| Crystal | Space group | System | lab value | Functional | Remark | Result |
|---|---|---|---|---|---|---|
| Ta₂Al₃C₄ | P6₃/mmc | external pressure of 10 GPa | - | PET-OMat-S (machine-learned potential) | - | volume per atom 11 Å³ per atom |
| Hf₂VPtSi₄ | Pm | - | - | GGA-PBEsol | - | volume per atom 16 Å³ per atom |
| TaMo₂ReS₈ | Pmm2 | - | - | PBE+D3(BJ) | - | harmonic average of the effective mass of holes over crystal directions 0.724 m0 |
| ordered AlP₀.₈₇₅As₀.₁₂₅ | Pmm2 | - | - | GGA-PBE | without LO-TO splitting | highest optical phonon frequency at Γ 455 1/cm |
| Ta₅Ge₃ | I4/mcm | (001)-plane biaxial strain: +2.4% | unstrained Ta5Ge3 (α, I4/mcm): band gap = 0 eV (metallic, no gap) | GGA-PBEsol | - | computed band-gap energy 0.0 eV |
| Ba₂SnTiO₆ | P4/mmm | at the lattice parameters of Pb₂SnTiO₆ | - | GGA-PBEsol | - | mean nearest-neighbour (NN) spacing 2.149 Å; Ba-site bond distance averaged over the first neighbor shell 2.834 Å |
| Hf₅CuSn₃ | P6₃/mcm | external pressure of 2 GPa | - | GGA-PBEsol | - | relative change in volume ΔV/V0 -1.494 % |
| ordered Sn₀.₇₅Si₀.₂₅ | R3m | - | - | LDA | - | volume per atom 29 Å³ per atom |
| Sr₂WMoO₆ | Fm-3m | - | - | PET-OMat-S (machine-learned potential) | - | volume per atom 14 Å³ per atom |
| rock-salt lithium bromide | Fm-3m | - | band gap = 7.6 eV (rock salt, mostly low-temperature values) | HSE06@PBE | - | computed band-gap energy 6.2 eV |
| TiSnSe₃Te | P3m1 | - | - | PBE+D3(BJ) | - | near-Fermi-level density of states (DOS, window half-width ≈ 0.2 eV) 0.194 states/eV per atom |
| iron(II) oxide | Fm-3m | I4/mmm symmetry prior to optimization | ordered moment = 4.03 μB (for Fe, for the composition Fe₀.₉₉O, at 8 K, by neutron diffraction, on a powder) | BLYP | - | near-Fermi-level density of states (DOS, window half-width ≈ 0.2 eV) 0.639 states/eV per atom; ⟨vF⟩ 3.040 10⁵ m/s; near-EF spin polarization -98.90 %; maximum spin magnetic moment on a single atom 3.600 μ_B |
| TiW | R-3m | - | - | GGA-PBEsol | - | near-Fermi-level density of states (DOS, window half-width ≈ 0.2 eV) 1.456 states/eV per atom; ⟨vF⟩ 3.863 10⁵ m/s; total-energy difference E − E_R3 213.3 meV atom⁻¹ |
| PtCu₂ | C2/m | (001)-plane biaxial strain: +3% | - | MEAM (force field) | - | volume per atom 13 Å³ per atom |
| KSr₂AsCl₂ | P-6m2 | - | - | GGA-PBEsol | - | formation energy -1.7 eV atom⁻¹ |
| TaNb₂CN₂ | Imm2 | (010)-plane biaxial strain: -2% | - | PET-OMat-S (machine-learned potential) | - | strain energy per atom 18.48 meV atom⁻¹; mean in-plane stress (negative in compression) -14.01 GPa |
| Mg₂CdZnO₄ | Imm2 | - | - | MACE-MPA-0 (machine-learned potential) | - | formation energy -2.0 eV atom⁻¹ |
| W4SSe7 | Cm | +1.5% uniaxial strain along [100] | - | PBE+D3(BJ) | - | volume per atom 20 Å³ per atom |
| CdHgZnS₃ | Cm | - | - | HSE06@PBE | - | computed band-gap energy 1.6 eV |
| niobium carbide | P-6m2 | at the lattice parameters of NbN | - | GGA-PBEsol | - | near-Fermi-level density of states (DOS, window half-width ≈ 0.2 eV) 0.737 states/eV per atom; ⟨vF⟩ 4.041 10⁵ m/s |
| SiGe | Pmm2 | - | - | r²SCAN | - | frequency of the lowest Γ-point optical mode (negative values denote imaginary frequencies) 77.40 1/cm |
| ZrMoN₂ | P-6m2 | (0001)-plane biaxial strain: +1% | - | vdW-DF-cx | - | frequency of the lowest Γ-point optical mode (negative values denote imaginary frequencies) 134.0 1/cm |
| CuAuBr2 | R-3m | - | - | SCAN | - | computed band-gap energy 0.0 eV |
| ordered ZnS₀.₇₅Se₀.₂₅ | P3m1 | external pressure of 4.5 GPa | - | Stillinger-Weber (force field) | - | volume per atom 20 Å³ per atom |